Calculated properties

As$_{2}$CuMg$_{2}$O$_{8}$ (space group P-1), (0 0 1) slab, 6.2 Å film / HISS / electron affinity: 4.66 eV
zirconium(IV) oxide (ZrO$_{2}$) (space group C2/m) / DFT (PBEsol) / volume: 14.7 Å³ per atom [measured: ZrO2 (P21/c): volume 11.70 Å³/atom (diffraction)]
NiAgCu2Al6 (space group Cm) / PET-OMat-S (machine-learned potential) / shear modulus (Hill average): 54.13 GPa / Young's modulus (Hill average): 138.3 GPa / Poisson's ratio (Hill average): 0.277 / longitudinal speed of sound in a polycrystal: 5.958 km/s / transverse speed of sound in a polycrystal: 3.308 km/s / elastic Debye temperature: 441.9 K
Rh8Pd (space group I4/mmm), neutral Pd-on-Rh antisite (next to 2 Pd and 10 Rh), 27-atom cell, Rh-rich / r2SCAN meta-GGA / formation energy: -0.05 eV